At the r2SCAN level, ordered Cs0.5Na0.5Ca3GeAs (P2/m, monoclinic) shows a cell volume per atom of 33.5 Å³/atom.

According to r2SCAN, Zr9SiTe15 (P3m1, trigonal) has a cell volume per atom of 30.8 Å³/atom.

At the r2SCAN level, Mg2Ni12P7 (P-6) shows a cell volume per atom of 11.8 Å³/atom.

At the r2SCAN+U level, tenorite (CuO) shows a cell volume per atom of 10.6 Å³/atom. In experiments on it, the volume is 10.13 Å³/atom (diffraction).